Crystal & Symmetry & System & Method & Result & experiment \\
\hline
Al3InO4 & Amm2 & - & DFT-r2SCAN & hole mass (harmonic mean over directions) 0.985 m_e; highest zone-centre vibration of the computed cell 725.0 cm⁻¹ & - \\
baddeleyite-type TaNO & - & under biaxial strain of +1.6% in the (010) plane, other dimensions fixed & DFT-HSE06 & calculated smallest direct gap 3.366 eV & unstrained TaNO (P21/c): smallest direct gap = 2.67 eV (powder, optical) \\
Ag2LaMg & R-3m, #166 & - & SCAN+rVV10 & density of states within about 0.2 eV of the Fermi level 0.722 states/eV per atom; mean Fermi velocity 5.021 10⁵ m/s & - \\
WLu6S12 & R-3, #148 & - & SevenNet-0 (machine-learned potential) & shear modulus (Hill average) 24.72 GPa; Young's modulus (Hill average) 65.98 GPa; elastic constant C11 99.03 GPa; elastic constant C12 55.24 GPa; elastic constant C13 48.38 GPa; elastic constant C33 96.58 GPa & - \\